First-principles data

When Cs2EuH4 (space group I4/mmm) is calculated with HSE06, the calculated least direct gap is 2.06 eV.
We ran r²SCAN on CuAu<sub>6</sub> (space group P4/mmm, No. 123) and found that its shear modulus is 19.3 GPa, its Young's modulus is 55.2 GPa, its Poisson ratio is 0.43, its density is 16.4 g/cm³, its hydrostatic bulk modulus is 137 GPa and its universal anisotropy index is 15.
When Na<sub>2</sub>BiInTe<sub>4</sub> (space group P2/m, No. 10) is calculated with r2SCAN+rVV10, the mean Bader basin volume (Na) is 10.3 Å³, the mean Bader basin volume (Bi) is 25.7 Å³, the mean Bader basin volume (In) is 19.9 Å³ and the mean Bader basin volume (Te) is 45.5 Å³.
We ran r²SCAN on LuMn<sub>6</sub>Sn<sub>6</sub> (space group P6/mmm, No. 191) and found that its largest spin moment within a sphere is 3.61 μB and its best other order less best altermagnet is -90 meV per magnetic atom. In experiments on LuMn6Sn6 (P6/mmm), the ordered moment is 2.15 μB (for Mn, 2 K, neutron diffraction).
We ran r²SCAN on La<sub>3</sub>Pt<sub>4</sub>Cu<sub>2</sub> (space group C2/m, No. 12) and found that its electrons per atom (filled shells, La 5d) is 2.0, its band centre from the Fermi level (filled shells, La 5d) is -3.12 eV, its electrons per atom (filled shells, La 4f) is 0.2, its band centre from the Fermi level (filled shells, La 4f) is -2.45 eV, its electrons per atom (filled shells, Pt 5d) is 9.1 and its band centre from the Fermi level (filled shells, Pt 5d) is -3.23 eV.
When K<sub>2</sub>NaScBi<sub>2</sub> (space group Ibam, No. 72) is calculated with r2SCAN+rVV10, the electrons per atom (filled shells, Bi 6p) is 4.4 and the band centre from the valence band top (filled shells, Bi 6p) is -1.22 eV.
We ran r2SCAN+rVV10 on K<sub>2</sub>Ce<sub>2</sub>S<sub>5</sub> (space group Cmce, No. 64) and found that its elastic constant (C44) is 37.0 GPa, its elastic constant (C55) is 17.2 GPa and its elastic constant (C66) is 12.0 GPa.
We ran HSE06 on C<sub>2</sub>H<sub>6</sub>Br<sub>2</sub>SSe (space group P2<sub>1</sub>/c, No. 14) and found that its calculated least direct gap is 3.30 eV and its calculated band gap with spin-orbit coupling is 3.28 eV.